First-principles data

formula  space group  case  theory  remark  result  experimental value
SnMg$_{2}$SiO$_{6}$  R3  substitutional iron on the silicon site, 1 out of 4  PBEsol  -  length of lattice vector a 5.059 Å; lattice parameter c 13.66 Å; mean dopant–neighbour distance over the 6 closest atoms 1.896 Å; change in average atomic volume 0.886 %  -
TiZr$_{3}$Ge$_{4}$Si$_{4}$  C222  -  AM05  doubtful: it includes the strain energy of another functional's geometry  heat of formation -0.63 eV per atom  -
Al$_{3}$Ga$_{2}$In$_{3}$N$_{8}$  P3m1  neutral aluminum antisite on the gallium site (site 2 of 2), relative to the pure elements, supercell of 48 atoms  PET-OMat-S (machine-learned potential)  -  energy of formation -1.79 eV  -
Zn3CdAs8  C222  neutral As vacancy (next to 2 As, 1 Cd and 1 Zn), 24-atom cell, from the pure elements  PBEsol  -  energy of formation 1.38 eV  -
TiHfO$_{4}$ (001) surface  C2/m  t$_{film}$ = 19.5 Å  optB88-vdW  -  ionization energy 8.36 eV  -
MoWS$_{4}$  Cm  two-dimensional structure, layer count 1  HSE06@PBE  -  calculated E$_{g}$ 2.35 eV  MoWS4 (alloy, P63/mmc): band gap = 2.2 eV (1 layer, 300 K, scanning tunnelling spectroscopy)
InGa2Sn3  I-4m2  -  PET-OMAD-S (machine-learned potential)  -  heat of formation 0.05 eV per atom  -
WO$_{3}$  P4/nmm  -  PBE  -  transverse acoustic velocity v$_{T}$ in polycrystalline form 3.595 km/s; Debye temperature Θ$_{D}$ from the average sound velocity 488.9 K  WO3 (phase not stated): Debye temperature = 380 K (1 to 55 K, calorimetric, heat capacity)